{"formula": "silicon disulfide (SiS2)", "sg": "No. 14", "xc": "r2SCAN", "electronic permittivity by r2SCAN": 4.36}
{"formula": "Ag2ZnSiO4", "sg": "No. 7", "xc": "r2SCAN", "electronic permittivity by r2SCAN": 4.04}
{"formula": "K2In2B2P4O16(OH)2", "sg": "No. 2", "xc": "r2SCAN", "electronic permittivity by r2SCAN": 2.58}
{"formula": "ZnBeS2", "sg": "No. 160", "xc": "r2SCAN", "electronic permittivity by r2SCAN": 5.18}
{"formula": "xenon fluoride nitrate (XeNO3F)", "sg": "No. 14", "xc": "r2SCAN", "electronic permittivity by r2SCAN": 2.83}
{"formula": "ZnGaPS", "sg": "No. 156", "xc": "r2SCAN", "electronic permittivity by r2SCAN": 7.36}
{"formula": "SrSc2S4", "sg": "No. 62", "xc": "r2SCAN", "electronic permittivity by r2SCAN": 6.46}
{"formula": "27R-silicon carbide", "xc": "r2SCAN", "electronic permittivity by r2SCAN": 6.62, "expt.": "SiC (zincblende, F-43m): electronic permittivity 6.48"}
{"formula": "Ga3AlSb4", "sg": "No. 215", "xc": "r2SCAN", "electronic permittivity by r2SCAN": 13.64}
{"formula": "ScP3O9", "sg": "Cc", "xc": "r2SCAN", "electronic permittivity by r2SCAN": 2.62}
{"formula": "CuCd2GaSe4", "sg": "No. 31", "xc": "r2SCAN", "electronic permittivity by r2SCAN": 7.89}
{"formula": "Ho3GaO6", "sg": "Cmc21", "xc": "r2SCAN", "electronic permittivity by r2SCAN": 3.87}
{"formula": "Ba3SnO4", "sg": "No. 31", "xc": "r2SCAN", "electronic permittivity by r2SCAN": 4.57}
{"formula": "Na2GeS3", "sg": "No. 14", "xc": "r2SCAN", "electronic permittivity by r2SCAN": 3.94}
{"formula": "lithium hexafluoroniobate (LiNbF6)", "sg": "No. 148", "xc": "r2SCAN", "electronic permittivity by r2SCAN": 2.30}
{"formula": "Sr6ScGa(BO3)6", "sg": "No. 148", "xc": "r2SCAN", "electronic permittivity by r2SCAN": 3.12}
{"formula": "Hg3ZnS4", "sg": "I-42m", "xc": "r2SCAN", "electronic permittivity by r2SCAN": 8.76}
{"formula": "HgBeSe2", "sg": "No. 122", "xc": "r2SCAN", "electronic permittivity by r2SCAN": 7.86}
{"formula": "AgAl3As2Se2", "sg": "No. 115", "xc": "r2SCAN", "electronic permittivity by r2SCAN": 7.04}
{"formula": "RbZnBr3", "sg": "No. 4", "xc": "r2SCAN", "electronic permittivity by r2SCAN": 2.62}
{"formula": "Ca2Zn2P3", "sg": "No. 12", "xc": "r2SCAN", "electronic permittivity by r2SCAN": 10.02}
{"formula": "BeCdSn2P4", "sg": "No. 82", "xc": "r2SCAN", "electronic permittivity by r2SCAN": 10.30}
{"formula": "LaMoO5", "sg": "P21/c", "xc": "r2SCAN", "electronic permittivity by r2SCAN": 3.54}
{"formula": "BaMgO2", "sg": "No. 166", "xc": "r2SCAN", "electronic permittivity by r2SCAN": 4.00}
{"formula": "TlMg16Ga7P8N32", "sg": "No. 8", "xc": "r2SCAN", "electronic permittivity by r2SCAN": 4.49}
{"formula": "beta-magnesium molybdate", "sg": "No. 12", "xc": "r2SCAN", "electronic permittivity by r2SCAN": 3.17}
{"formula": "ordered inverse spinel zinc orthostannate", "sg": "No. 91", "xc": "r2SCAN", "electronic permittivity by r2SCAN": 4.07, "expt.": "Zn2SnO4 (Fd-3m): electronic permittivity 4.13 (film, optical reflectance)"}
{"formula": "AgZnInSe3", "sg": "No. 8", "xc": "r2SCAN", "electronic permittivity by r2SCAN": 7.80}
{"formula": "CuMgInTe3", "sg": "No. 8", "xc": "r2SCAN", "electronic permittivity by r2SCAN": 8.46}
{"formula": "rubidium lanthanum tungstate (RbLaW2O8)", "sg": "No. 12", "xc": "r2SCAN", "electronic permittivity by r2SCAN": 3.87}
{"formula": "Ga3AsTe2Se", "sg": "No. 8", "xc": "r2SCAN", "electronic permittivity by r2SCAN": 9.51}
{"formula": "Hf7ZrO16", "sg": "P1", "xc": "r2SCAN", "electronic permittivity by r2SCAN": 4.74}